Calculated properties

Compound	Space group	Case	measured	Method	Remark	Result
Zr3SeS5	R3	-	-	r2SCAN+D3(BJ)	without LO-TO splitting	highest phonon wavenumber at q = 0 (without LO–TO splitting) 324 cm-1
In2AlGaS4	Cm	+1% biaxial strain in the (010) plane, other dimensions held	-	DD-r2SCANH	-	calculated VBM–CBM gap 1.95 eV
F$_6$InNaSr	P312	at a pressure of 7.5 GPa	-	HSE06	-	calculated minimum direct band gap 8.126 eV
CoAuAgIn2	P3m1	-	-	PBEsol	-	ΔE$_f$ 0.06 eV per atom
ordered CuIn$_{0.5}$Ga$_{0.5}$	P4/mmm	-	-	PBEsol	without LO-TO splitting	highest phonon wavenumber at q = 0 (without LO–TO splitting) 169 cm-1
Zr2TaRu6In3	Cmmm	-	-	MACE-MPA-0 (machine-learned potential)	-	bulk modulus K 180 GPa
Rh5Ni	P4/mmm	-1% uniaxial strain along [001]	-	PBEsol	-	DOS within ~0.2 eV of E$_F$ 1.431 states/eV per atom; E$_{strain}$ 0.967 meV atom⁻¹; σ (uniaxial, tension positive) -2.626 GPa
As$_3$Cd$_3$GaIn$_2$S$_3$	Cm	-	-	r2SCAN	-	volumetric mass density 5.110 g cm⁻³; nearest-neighbor distance averaged over all atoms 2.490 Å; lattice constant a 7.245 Å; b-axis length 12.56 Å; lattice constant c 7.253 Å; conventional unit-cell parameter β 109.4 degrees
Cu$_3$S$_2$TaTe$_2$	Cmm2	uniaxial [010] strain of +3%	-	HSE06	-	calculated minimum direct band gap 2.599 eV
AsHf$_4$N$_2$Te	P-6m2	-	-	HSEsol	-	mean atomic volume 15.7 Å^3/atom
BaO$_2$	Cmcm	uniaxial [010] strain of -3.6%	unstrained BaO2 (I4/mmm): volume = 16.52 Å³/atom (diffraction)	PBEsol	-	mean atomic volume 19.6 Å^3/atom
Ag$_2$Au$_3$Cu	C2/m	uniaxial [010] strain of -1.5%	-	r2SCAN	-	longest Au bond length in the first coordination shell 2.988 Å; mean transverse normal strain 0.801 %
PtRh	P4/nmm	-	-	MS1	-	DOS within ~0.2 eV of E$_F$ 1.389 states/eV per atom; Fermi-surface average of v$_F$ 3.931 10⁵ m/s
Al$_3$As$_2$GaP$_2$	Amm2	uniaxial [100] strain of -0.8%	-	r2SCAN	-	lattice constant a 3.911 Å; b-axis length 7.882 Å; lattice constant c 11.18 Å; volumetric mass density 3.493 g cm⁻³; nearest-neighbor distance averaged over all atoms 2.395 Å; shortest P–neighbor distance in the first coordination shell 2.379 Å
GeHg$_2$Te$_4$	I-4	-	-	r2SCAN+SOC	doubtful: the gap is so narrow that the bands may be inverted	CBM effective mass 0.04 m_0
Cs$_4$Mg$_2$SiSn	Amm2	-	-	LDA	doubtful: the gap is so narrow that the bands may be inverted	CBM effective mass 0.25 m_0